1. WNi7 (P-6m2, #187), ε_[1-100] = -1.5%, uniaxial: PET-OMat-S (machine-learned potential) cell volume per atom 11.3 Å3/atom
2. lithium trisilicate (Pbcm, #57), ε_[100] = -1.6%, uniaxial: DFT-r2SCAN cell volume per atom 11.8 Å3/atom; vs expt.: unstrained Li2Si3O7 (Pbcm): volume = 11.95 Å³/atom (298 K, diffraction)
3. GaScN2 (P-3m1, #164), fixed GaAlN2 cell: HSE06+D3 mean nearest-neighbor separation 1.897 Å, mean bond length between the Sc site and its 5 nearest neighbours 2.034 Å
4. ZrW2MoSi4 (C2/m, #12): DFT-r2SCAN average DOS within approximately ±0.2 eV of the Fermi level 0.500 states/eV per atom